PrSF (P4/nmm): theory against experiment

Lattice constant a: measured: 3.96 Å (PbFCl type, X-ray powder diffraction) | calculated: DFT (PBEsol) 3.882 Å
Lattice constant c: measured: 6.92 Å (PbFCl type, X-ray powder diffraction) | calculated: DFT (PBEsol) 6.893 Å
Band gap: measured: 2.6 eV (optical gap, tetragonal, PbFCl type, diffuse reflectance) | calculated: GAM 0.00 eV; HSEsol 1.89 eV; hybrid DFT (HSE06) 2.03 eV; DFT (r2SCAN) 0.87 eV; mBEEF 0.83 eV; B1WC 1.99 eV; PBEsol+SOC 0.00 eV; DFT (PBEsol) 0.00 eV
Density: measured: 5.9 g/cm³ (tetragonal PbFCl type, X-ray density) | calculated: r2SCAN+rVV10 5.82 g/cm³; DFT (PBEsol) 6.137 g/cm³; DFT (r2SCAN) 5.75 g/cm³; DFT (PBE) 5.68 g/cm³
Volume: measured: 18.13 Å³/atom (diffraction) | calculated: hybrid DFT (HSE06) 18.06 Å³/atom; DFT (PBE) 18.72 Å³/atom; DFT (PBEsol) 17.31 Å³/atom; PET-OMat-S+D3(BJ) (machine-learned potential) 18.15 Å³/atom; SevenNet-l3i5 (machine-learned potential) 18.63 Å³/atom; r2SCAN+rVV10 18.26 Å³/atom; DFT (r2SCAN) 18.44 Å³/atom